Computed values

r2SCAN+U predicts that Cs3CoO3(O2) (C2/m) has a largest atomic moment of 2.84 μB and a magnetisation of 0.00 T. r²SCAN predicts that ilmenite NaNbO3 has a density of 4.25 g/cm³, an energy above competing phases of -49 meV/atom and a cohesive energy of 5.95 eV/atom. In experiments on NaNbO3 (orthorhombic, Pbcm), the density is 4.55 g/cm³. r²SCAN predicts that CsNi3Sn5 (P6/mmm) has a net magnetic moment of 0.00 μB per atom. r2SCAN+D4 predicts that PHF2 (P212121) has a net magnetic moment of 0.00 μB per atom. HSE06 predicts that ordered GeSe0.5S0.5 (P21/m) has a theoretical least direct gap of 1.62 eV. As measured, GeSe0.5S0.5 (alloy, Pnma) has a smallest direct gap of 1.38 eV (polarised absorption and photoreflectance). r2SCAN+U+rVV10 gives Rb2CuFeCl6 (rubidium copper iron chloride) (I4/mmm) a volume of 23.7 Å³ per atom. r²SCAN gives Rb2SrHfO4 (rubidium strontium hafnium oxide) (P2/c) a density of 6.08 g/cm³, an energy above competing phases of 18 meV/atom and a cohesive energy of 5.38 eV/atom. r²SCAN predicts that the La-Ni-Ir compound LaNiIr4 (Ima2) has a density of 15.69 g/cm³, a cohesive energy of 6.59 eV/atom and a states at Fermi level of 0.898 per eV per atom. HSEsol gives LiInP2Se6 (P-31c) a volume of 24.1 Å³ per atom. HSE06 gives M'-LuTaO4 a theoretical least direct gap of 6.12 eV. r²SCAN predicts that GdIr2B2 (gadolinium iridium boride) (Fddd) has a shear modulus of 54 GPa and a Young's modulus of 148 GPa. r²SCAN predicts that Fe3Ni3Ge2 (iron nickel germanide) (P-4m2) has a shear modulus of 56 GPa and a Young's modulus of 153 GPa. GGA-PBEsol gives Ba4Cu2S3 (barium copper sulfide) (P-3m1) a volume of 29.0 Å³ per atom. a learned potential, which relaxed it where DFT didn't gives the Pd-Pt-Bi compound PdPtBi (Pnma) a volume, as a learned potential alone relaxes it of 18.17 Å³ per atom, a formation energy, as a learned potential alone relaxes it of -0.121 eV per atom and an energy above rivals, as a learned potential alone relaxes it of 79 meV per atom. r2SCAN+U gives TiVO4 (C2221) a formation energy of -2.85 eV per atom. r2SCAN+U+rVV10 gives MnNbBr6 (manganese niobium bromide) (R3) a density of 4.48 g/cm³ and an energy above competing phases of 36 meV/atom.